Calculated properties

TiMo₃ intermetallic (Pm3̄n, No. 223) by GGA-PBE => density of states within about 0.2 eV of the Fermi energy 0.915 states/eV per atom
ZnMg₂STe₂ (P3m1, No. 156) by PET-OMat-S (machine-learned potential) => V/N 29 Å³ per atom
niobium tungsten sulfide NbWS₄ (P6̄m2, No. 187) by r²SCAN (remark: doubtful: it includes the strain energy of another functional's geometry) => formation energy -1.0 eV atom⁻¹
PTaO₄ (Cmmm, No. 65) by GGA-PBE (remark: doubtful) => Voigt–Reuss–Hill shear modulus 83.68 GPa, polycrystalline Young's modulus (Hill) 193.2 GPa, ν (Hill average) 0.154, polycrystalline P-wave velocity 5.502 km/s, S-wave velocity of the polycrystalline material 3.518 km/s, elastic-constant Debye temperature TD 512.9 K
hexagonal diamond (carbon), 4 GPa by GGA-PBEsol => V/N 6 Å³ per atom; vs experiment: C (P63/mmc) at ambient pressure: volume = 5.56 Å³/atom (diffraction)
InBi₂SbS₆, nanosheet by GGA-PBEsol (remark: doubtful) => CBM depth below vacuum 5.2 eV
strontium calcium zirconium oxide Sr₂CaZr₃O₉ (P4/mmm, No. 123), 4.5 GPa by r²SCAN => a-axis length 4.104 angstrom, unit-cell edge length c 12.31 angstrom, D_calc 5.071 g/cm³, mean nearest-neighbour distance 2.217 angstrom
lead zirconium hafnium oxide Pb₂ZrHfO₆ (P4/mmm, No. 123) by GGA-PBE (remark: doubtful) => CBM effective mass 0.26 m0
ThMn12-type TiBe₁₂ by WC => density of states within about 0.4 eV of the Fermi energy 0.219 states/eV per atom
2H-copper indium oxide (P6₃/mmc, No. 194) by GW (G₀W₀@PBE) => calculated energy gap 1.5 eV
γ-In2S3 (P-3m1), +2% biaxial strain in the (0001) plane by PBE+D3(BJ) => total energy per atom referenced to zero strain 7.323 meV atom⁻¹, average in-plane normal stress (+ tensile, − compressive) 2.584 GPa
Ge₂SiN₄ (Imma, No. 74), +3.6% [001]/[100] shear strain by GGA-PBEsol (remark: doubtful) => CBM effective mass 0.37 m0
Li₃NaH₈N₄ (I4̄, No. 82) by GGA-PBEsol => formation energy -0.5 eV atom⁻¹
niobium titanium nitride Nb₂TiN₃ (P2/m, No. 10) by GGA-PBE => D_calc 7.329 g/cm³, mean nearest-neighbour distance 2.168 angstrom, a-axis length 5.354 angstrom, unit-cell edge length b 3.085 angstrom, unit-cell edge length c 7.564 angstrom, β (conventional cell) 90.18 degrees
CrLiAsCl (P3m1, No. 156) by PBEsol+U => largest atomic spin magnetic moment 3.717 μ_B
HfZr2SnSe8 (I-4) by r²SCAN (remark: doubtful: it includes the strain energy of another functional's geometry) => formation energy -1.1 eV atom⁻¹
TiRu2Al (P4/mmm) by GGA-PBEsol => a-axis length 3.019 angstrom, unit-cell edge length c 5.997 angstrom, D_calc 8.413 g/cm³, mean nearest-neighbour distance 2.605 angstrom, minimum distance from Ti to its nearest neighbors 2.617 angstrom, longest center-to-vertex distance in the Ti coordination polyhedron 2.617 angstrom
strontium magnesium sulfide SrMgS₂ (P4/mmm, No. 123) by r2SCAN+rVV10 => calculated energy gap 2.3 eV
InGaAsBi (Pmm2, No. 25), constrained to the InGaAsSb lattice by PET-OMAD-S (machine-learned potential) => Voigt–Reuss–Hill shear modulus 18.25 GPa, polycrystalline Young's modulus (Hill) 49.48 GPa
moly disulfide (MoS₂), nanosheet by GGA-PBEsol => CBM depth below vacuum 4.2 eV
Al4P2AsSb (Cm) by PET-OMat-S (machine-learned potential) (remark: without LO-TO splitting) => ω_max(Γ) 414 cm⁻¹
yttrium oxyorthogermanate (Y₂GeO₅) (C2/c, No. 15), (100) biaxial strain, ε = -1.2% by PET-OMat-S (machine-learned potential) => total energy per atom referenced to zero strain 1.619 meV atom⁻¹, average in-plane normal stress (+ tensile, − compressive) -1.499 GPa
WC-type molybdenum monophosphide, (101̄0) biaxial strain, ε = -1% by r²SCAN => softest optical mode frequency at q = 0 (negative if unstable) 406.0 cm⁻¹
lead zirconium niobium oxide Pb₂ZrNbO₆ (P4/mmm, No. 123), uniaxial strain ∥ [001]: -1.5% by GGA-PBE (remark: doubtful) => total energy per atom referenced to zero strain 2.742 meV atom⁻¹
magnesium zinc indium oxide MgZnIn₄O₈ (F4̄3m, No. 216) by SevenNet-0 (machine-learned potential) => formation energy -1.7 eV atom⁻¹
L12 ZrIr3 (Pm-3m) by r2SCAN+SOC => density of states within about 0.2 eV of the Fermi energy 0.650 states/eV per atom, mean Fermi speed 4.978 10⁵ m/s, Voigt–Reuss–Hill shear modulus 162.4 GPa, polycrystalline Young's modulus (Hill) 410.1 GPa, single-crystal elastic constant C11 436.0 GPa, single-crystal elastic constant C12 214.2 GPa
NiAs-type CrSb (P63/mmc), no spin by DFT-LDA => calculated energy gap 0.0 eV; vs experiment: CrSb (P63/mmc): band gap = 0 eV (metallic, no gap)
CaBaF₂Cl₂ (P4mm, No. 99), uniaxial [001] strain of +1.6%, laterally clamped by HSE06@PBE => calculated energy gap 6.5 eV
zirconium niobium nitride ZrNb₂N₃ (Immm, No. 71), (100) biaxial strain, ε = +1.2% by GGA-PBE => calculated energy gap 0.0 eV
Co₂PF (R3̄m, No. 166), 6 GPa by GGA-PBEsol => ΔV/V -3.128 %
lithium silver fluoride LiAgF₃ (R3c, No. 161) by r²SCAN => density of states within about 0.2 eV of the Fermi energy 0.501 states/eV per atom
SnPtS4, sheet by DFT-LDA => CBM depth below vacuum 5.2 eV